How well do first-principles methods describe MnFeCoSi (F-43m)?

Lattice constant a
- calculated, DFT-PBEsol: 5.534 Å
- calculated, DFT (LDA): 5.481 Å
- calculated, DFT-PBE: 5.599 Å
- expt.: 5.66 Å (powder XRD)
- expt.: 5.658 Å (polycrystal, 295 K, X-ray diffraction)

Net moment
- calculated, DFT-PBEsol: 1 μB/atom
- calculated, BEEF-vdW: 1 μB/atom
- calculated, DFT-r2SCAN: 1 μB/atom
- calculated, DFT-PBE: 1 μB/atom
- calculated, PBEsol+SOC: 1 μB/atom
- calculated, r²SCAN+rVV10: 1 μB/atom
- calculated, BLYP: 1.003 μB/atom
- calculated, DFT (LDA): 0.901 μB/atom
- calculated, r²SCAN-L: 1 μB/atom
- calculated, vdW-DF-cx: 1 μB/atom
- expt.: 0.925 μB (saturation moment per atom, quaternary Heusler, Y-type (LiMgPdSn))
- expt.: 1.025 μB (saturation moment per atom, 5 K, SQUID magnetometry)
- expt.: 0.8825 μB (saturation moment per atom, single crystal, 50 K, magnetometry)
- expt.: 1.012 μB (saturation moment per atom, 5 K, SQUID magnetometry)